Simulation summary

When beta-Y2Si2O7 in C2/m is calculated with GGA-PBE, the polycrystalline shear wave velocity is 3.906 km s⁻¹ and the Debye temperature Θ_D from the average sound velocity is 548.7 K.

When SnSi3C2Ge2 in Cm (ε_biax = +1% in the (010) plane) is calculated with PET-OMAD-S (machine-learned potential), the total energy per atom referenced to zero strain is 1.900 meV/atom and the average in-plane stress (σ_xx + σ_yy)/2 (tensile > 0) is 1.843 GPa.

When Si3Ge in P3m1 (external pressure of 1.5 GPa) is calculated with GGA-PBEsol, the unit-cell parameter a is 3.849 angstrom, the length of lattice vector c is 19.09 angstrom, the ρ is 3.192 g/cc, the mean NN distance is 2.357 angstrom and the mean Ge-site bond distance (CN = 4) is 2.381 angstrom.

When monoclinic gallium(III) selenide is calculated with GGA-PBE, the volume is 26.5 Å³ per atom. In experiments on it, the volume is 24.56 Å³/atom (diffraction).

We ran revTPSS on MgGaB2C2 in Pmm2 (lattice fixed to that of MgAlB2C2) and found that its theoretical E_gap is 0.00 eV.

We ran PW91 on Li2TaNbSe6 in R3 and found that its m_h* (harmonic average over directions) is 0.488 m0.

When ZrTi3Si2Ge2 in Pmm2 (external pressure of 12 GPa) is calculated with GGA-PBE, the maximum first-shell Zr–neighbour separation r_max is 2.896 angstrom and the ΔV/V_0 is -9.352 %.

We ran PET-OMat-S (machine-learned potential) on Au5Zn in R32 (remark: without LO-TO splitting) and found that its top zone-centre optical mode is 144 1/cm.

We ran optB88-vdW on PdAu3Sn in P3m1 and found that its average DOS within approximately ±0.2 eV of the Fermi level is 0.421 states/eV per atom.

We ran GGA-PBEsol on In5ScN6 in P31m (remark: doubtful) and found that its m_h* (harmonic average over directions) is 0.357 m0.

We ran PET-OMAD-S (machine-learned potential) on In2Al5P7 in R3m (remark: without LO-TO splitting) and found that its top zone-centre optical mode is 454 1/cm.

When CuGaW2O8 in P2 (+3% biaxial strain in the (001) plane) is calculated with GGA-PBEsol, the unit-cell parameter a is 4.736 angstrom, the b is 5.804 angstrom, the length of lattice vector c is 4.809 angstrom, the ρ is 7.902 g/cc, the mean NN distance is 1.881 angstrom and the minimum distance from W to its nearest neighbors is 1.816 angstrom.

We ran GGA-PBEsol on CsGeI2Br in Pmmm (ε_biax = +2% in the (001) plane) (remark: without LO-TO splitting) and found that its top zone-centre optical mode is 140 1/cm.

When trigonal Te in P3121 (+1.5% biaxial strain in the (10-10) plane) is calculated with SevenNet-0+D3(BJ) (machine-learned potential) (remark: doubtful), the volume is 31.0 Å³ per atom. As measured, unstrained Te (P3121) has a volume of 33.94 Å³/atom (diffraction).

When In2Ga3Al3N8 in Pm is calculated with PET-OMat-S (machine-learned potential), the ΔH_f is -0.66 eV per atom.

When HfNbCSi in R3m is calculated with PET-OMat-S (machine-learned potential), the lowest ω_opt(Γ) (< 0 if imaginary) is 131.4 1/cm.